Simulation summary

At the PBEsol level, CoAl5 (P2/m) shows a volume of 14.3 Å3/atom.

According to PET-OMAD-S (machine-learned potential), InAlNSb (P3m1) (remark: without LO-TO splitting) has a highest optical phonon frequency at Γ of 656 1/cm.

At the PET-MAD-S 1.6 (machine-learned potential) level, TaW3 (Cmmm, #65) shows a bulk modulus of 210 GPa.

At the SevenNet-0 (machine-learned potential) level, platinum (Fm-3m, #225) (at 5 GPa) shows a volume of 15.5 Å3/atom. When Pt (Fm-3m) at ambient pressure is measured, the volume is 15.09 Å³/atom (diffraction).

According to PET-OMAD-S (machine-learned potential), BAsO4 (I-4) (on the lattice of BPO4) has a lowest ω_opt(Γ) (< 0 if imaginary) of 228.9 1/cm.

According to MS2, ordered Na0.75Li0.25H (Pm-3m, #221) has a volume of 12.3 Å3/atom.

According to PBE, Mg2Si (Fm-3m) has a lowest ω_opt(Γ) (< 0 if imaginary) of 255.1 1/cm.

At the revPBE+D3(BJ) level, ZnAl2O4 spinel (Fd-3m) shows a volume of 9.5 Å3/atom. In experiments on it, the volume is 9.44 Å³/atom (diffraction).

At the LDA level, MgZnSe2 (R3m) shows an electron effective mass of 0.12 mₑ.

According to PBE0, Al2PSb (P-4m2) (+2.4% uniaxial strain along [110]) has a calculated bandgap energy of 1.82 eV.

At the PBEsol level, TiTaNb2 (P4mm, #99) shows a bulk modulus of 167 GPa.

At the PBE level, Al (Fm-3m) shows a volume of 16.4 Å3/atom. As measured, it has a volume of 16.60 Å³/atom (diffraction).